First-principles data

We ran GGA-PBEsol on NbZrW (Imma) and found that its volume per atom is 18.8 A^3/atom.
When RhZrMg (P4/nmm, no. 129) is calculated with AM05, the DOS within ~0.2 eV of EF is 0.546 states/eV per atom.
We ran r²SCAN+SOC on CdZnFr2I6 (P-3m1, no. 164) and found that its harmonic mean of the directional hole effective masses is 0.786 mₑ.
We ran HSE on AlGa2ScN4 (I-4, no. 82) and found that its computed Eg (direct) is 4.454 eV.
We ran HSE06+BSE on ZrBaP2O8 (P-3m1, no. 164) and found that its EB of the lowest-lying direct exciton is 1.300 eV, its lowest bright exciton energy is 4.899 eV and its BSE refractive index at 589 nm is 1.763.
We ran DFT-LDA on Sc6AsP2Se3 (C2/m) and found that its formation energy from the elements is -1.74 eV/atom.
We ran vdW-DF-cx on Sn2Se3 (R-3m, no. 166) (remark: doubtful: it includes the strain energy of another functional's geometry) and found that its formation energy from the elements is -0.42 eV/atom.
When Ge2Si (P-3m1) is calculated with HSE, the computed band gap Eg is 0.99 eV.
We ran GW (G0W0@r²SCAN) on B2NP (P-4m2) (-3% biaxial strain in the (110) plane) and found that its computed Eg (direct) is 2.122 eV.
We ran r²SCAN on Pt5Hf (P2/m, no. 10) and found that its volume per atom is 15.9 A^3/atom.
We ran SevenNet-0 (machine-learned potential) on InRhCuHf (F-43m, no. 216) (remark: without LO-TO splitting) and found that its ω_max(Γ) is 155 cm^-1.
When zinc-blende AlN (+1% biaxial strain in the (001) plane) is calculated with r²SCAN, the volume per atom is 10.5 A^3/atom. Experimentally, unstrained AlN (P63mc) has a volume of 10.43 Å³/atom (diffraction).
We ran MACE-MPA-0 (machine-learned potential) on MoCr7 (I4/mmm) (-1% biaxial strain in the (001) plane) (remark: without LO-TO splitting) and found that its ω_max(Γ) is 326 cm^-1.
When ZnHg2STe2 (Cm, no. 8) is calculated with rVV10 (remark: doubtful: it includes the strain energy of another functional's geometry), the formation energy from the elements is -0.22 eV/atom.
When SnNi2Zr2 (Cmmm, no. 65) (+0.75% biaxial strain in the (010) plane) is calculated with GGA-PBEsol, the lowest zone-center optical phonon frequency (negative if imaginary) is 89.59 cm^-1.
When Li3SbSe2Te2 (Cmm2) is calculated with DFT-LDA (remark: doubtful), the harmonic mean of the directional hole effective masses is 1.082 mₑ.